MgMnSi [P4/nmm] (+2.4% uniaxial strain along [001]) was studied in DFT-r2SCAN, where its magnetic moment per atom equals 0.8 μB/atom.
C<sub>12</sub>H<sub>18</sub>Cd<sub>2</sub>Cl<sub>4</sub>N<sub>6</sub>S<sub>2</sub> [P-1] was studied in r2SCAN+D3(BJ), where its calculated direct band gap equals 3.484 eV.
arsenic dioxide [C2/c] was studied in DFT-HSE06, where its calculated direct band gap equals 3.511 eV.
carbon diselenide [P4<sub>2</sub>/mnm] (at 1.5 GPa) was studied in optB88-vdW, where its lowest zone-center optical phonon frequency (negative if imaginary) equals 44.69 cm-1.
Within MS0, MnAuZn6 [P4/mmm] (spins alternating (110) planes) is found to have an electronic density of states near the Fermi level (within about 0.4 eV) of 0.296 states/eV per atom and a maximum local spin moment of 3.451 Bohr magnetons.
Within DFT-PBEsol, In8As7Sb [R3] (-3% uniaxial strain along [11-20]) is found to have a cell length c of 13.06 Å, a theoretical density of 6.256 g/cm^3, a nearest-neighbor distance averaged over all atoms of 2.640 Å, a d<sub>min</sub>(In–first shell) of 2.625 Å, a longest In bond length in the first coordination shell of 2.836 Å and an average Poisson strain of 0.918 %.
Within SevenNet-0 (machine-learned potential), silver phosphate [I-42m] is found to have an atomic volume of 15 Å^3/atom. Measurements on Ag3PO4 (P-43n) find a volume of 13.68 Å³/atom (diffraction).
magnesium orthosilicate [P-3m1] (-0.8% biaxial strain in the (0001) plane) was studied in DFT-r2SCAN, where its atomic volume equals 10 Å^3/atom. In the lab, unstrained Mg2SiO4 (Pnma) shows a volume of 10.37 Å³/atom (295 K, diffraction).